{"compound": "Na2PF", "space_group": "P-6m2", "system": "P = 5 GPa", "method": "DFT (PBEsol)", "electronic density of states near the Fermi level (within about 0.2 eV) [states/eV per atom]": 0.136}
{"compound": "magnesium zinc oxide Mg3ZnO4", "space_group": "Pm-3m", "method": "PET-OMat-S+D3(BJ) (machine-learned potential)", "K0 [GPa]": 171}
{"compound": "HfSe2", "space_group": "Pa-3", "method": "PBE+D3(BJ)", "formation enthalpy [eV atom⁻¹]": -1.0}
{"compound": "InAlO3", "space_group": "R32", "method": "r2SCAN meta-GGA", "wavenumber of the lowest-lying optical phonon at the Brillouin zone centre (negative if imaginary) [cm⁻¹]": 155.1}
{"compound": "CaCl2", "space_group": "Fm-3m", "method": "PET-MAD-S 1.6 (machine-learned potential)", "volume per atom [Å³/atom]": 25, "observed": "CaCl2 (Pnnm): volume 28.09 Å³/atom (diffraction)"}
{"compound": "rhombohedral perovskite cesium tribromogermanate", "system": "under +2.25% shear between [0001] and [11-20]", "method": "rev-vdW-DF2", "computed Eg [eV]": 0.6}
{"compound": "cadmium zinc sulfide Cd2ZnS3", "space_group": "I-4m2", "system": "uniaxial strain ∥ [100]: +2%", "method": "SCAN", "computed Eg [eV]": 1.6}
{"compound": "zirconium titanium nitride ZrTiN2", "space_group": "P4/mmm", "system": "-0.8% equibiaxial strain in (001)", "method": "DFT (PBEsol)", "remark": "without LO-TO splitting", "top zone-centre optical mode [cm⁻¹]": 605}
{"compound": "HfSi3O8", "space_group": "C2", "method": "DFT (PBE)", "computed smallest valence-to-conduction band gap at the same k-point [eV]": 5.359}
{"compound": "AgGaO2 (silver gallate)", "space_group": "R-3m", "system": "at the lattice parameters of AgInO2", "method": "r2SCAN meta-GGA", "computed smallest valence-to-conduction band gap at the same k-point [eV]": 1.530, "observed": "unstrained AgGaO2 (Pna21): band gap 2.2 eV (powder)"}
{"compound": "rock-salt germanium(II) selenide", "space_group": "Fm-3m", "method": "DFT-LDA", "isotropic aggregate VP [km/s]": 4.839, "shear sound speed (polycrystalline) [km/s]": 2.955, "Debye temperature from elastic constants [K]": 352.2}
{"compound": "zirconium titanium vanadium silicide ZrTiV2Si4", "space_group": "Pmm2", "method": "revTPSS", "computed Eg [eV]": 0.0}
{"compound": "HfTi2C2N", "space_group": "P-3m1", "method": "PET-OMAD-S (machine-learned potential)", "remark": "without LO-TO splitting", "top zone-centre optical mode [cm⁻¹]": 685}
{"compound": "calcium cobalt fluoride Ca2CoF6", "space_group": "Cmce", "method": "r2SCAN meta-GGA", "magnetic moment [μ_B/atom]": 0.3}
{"compound": "wurtzite cadmium monosulfide", "system": "-1.6% equibiaxial strain in (0001)", "method": "Stillinger-Weber (force field)", "volume per atom [Å³/atom]": 24, "observed": "unstrained CdS (P63mc): volume 25.12 Å³/atom (diffraction)"}
{"compound": "hexagonal lanthanum sesquioxide", "method": "r2SCAN+D3(BJ)", "remark": "doubtful", "harmonic average of the effective mass of holes over crystal directions [m_e]": 1.764}
{"compound": "niobium platinum silicide NbPtSi2", "space_group": "Pmmm", "method": "DFT (PBEsol)", "electronic density of states near the Fermi level (within about 0.2 eV) [states/eV per atom]": 0.570, "mean Fermi speed [10⁵ m/s]": 4.938}
{"compound": "rock-salt cerium monosulfide", "method": "MACE-MPA-0 (machine-learned potential)", "volume per atom [Å³/atom]": 23, "observed": "volume 24.11 Å³/atom (diffraction)"}
{"compound": "Zr2AlN MAX phase", "system": "+1.6% equibiaxial strain in (0001)", "method": "PET-MAD-S 1.6 (machine-learned potential)", "volume per atom [Å³/atom]": 17}
{"compound": "westerveldite (iron monoarsenide)", "system": "+2.4% equibiaxial strain in (010)", "method": "DFT (PBE)", "first-shell Fe bond distance (max.) [Å]": 2.551, "εzz (z normal to the (010) plane) [%]": -1.993}
{"compound": "L11 NiCu", "space_group": "R-3m", "method": "MEAM (force field)", "volume per atom [Å³/atom]": 11}
{"compound": "LaReZn2 intermetallic", "space_group": "P4/mmm", "method": "DFT (PBEsol)", "mean Fermi speed [10⁵ m/s]": 3.161}
{"compound": "trigonal elemental selenium", "system": "under biaxial strain of +1% in the (0001) plane, other dimensions fixed", "method": "PBE+D3(BJ)", "strain-induced change in total energy [meV atom⁻¹]": 0.532, "mean in-plane stress (negative in compression) [GPa]": 0.409}
{"compound": "RbAgCoO2", "space_group": "Cccm", "method": "PBE+U", "largest local magnetic moment (spin contribution) [μB]": 2.590}
{"compound": "calcium gallium zirconium oxide CaGa2ZrO6", "space_group": "R32", "method": "PBE0@PBE", "computed Eg [eV]": 6.1}
{"compound": "Nb3Ru2Al7", "space_group": "Fmmm", "system": "-0.5% biaxial strain in the (100) plane", "method": "r2SCAN meta-GGA", "first-shell Al bond distance (max.) [Å]": 2.837, "εzz (z normal to the (100) plane) [%]": 0.317}
{"compound": "hafnium zirconium nitride HfZr2N3", "space_group": "C2/m", "method": "WC", "computed Eg [eV]": 0.0}
{"compound": "ZrO2 (zirconium(IV) oxide)", "space_group": "Fm-3m", "system": "at the lattice parameters of CeO2", "method": "DFT (PBEsol)", "elastic constant C44 [GPa]": 17.17, "νH": 0.277, "observed": "unstrained ZrO2 (cubic, Fm-3m): C44 60 GPa (single crystal, Y2O3-stabilised, 4-20 wt% Y2O3), Poisson's ratio 0.31 (298 K)"}
{"compound": "double perovskite Cs2KInF6", "system": "under +4.5% shear between [110] and [001]", "method": "DFT (PBE)", "mean nearest-neighbour distance [Å]": 2.395, "shortest Cs–neighbor distance in the first coordination shell [Å]": 3.269, "first-shell Cs bond distance (max.) [Å]": 3.439}
{"compound": "TaCu intermetallic", "space_group": "P4/mmm", "method": "r2SCAN meta-GGA", "elastic constant C13 [GPa]": 148.8, "elastic constant C33 [GPa]": 260.6, "elastic constant C44 [GPa]": 104.9, "νH": 0.365, "isotropic aggregate VP [km/s]": 4.399, "shear sound speed (polycrystalline) [km/s]": 2.029}
{"compound": "WC-type niobium(III) nitride", "system": "-1% equibiaxial strain in (0001)", "method": "DFT (PBEsol)", "volume per atom [Å³/atom]": 10, "observed": "unstrained NbN (P-6m2): volume 10.44 Å³/atom (diffraction)"}
{"compound": "fcc indium metal", "method": "DFT (PBEsol)", "theoretical density [g/cc]": 7.438, "mean nearest-neighbour distance [Å]": 3.310, "unit-cell parameter a [Å]": 4.681, "⟨d⟩ from the In site to its 12 NNs [Å]": 3.310, "observed": "In (face-centred tetragonal, I4/mmm): density 7.3 g/cm³ (293 K)"}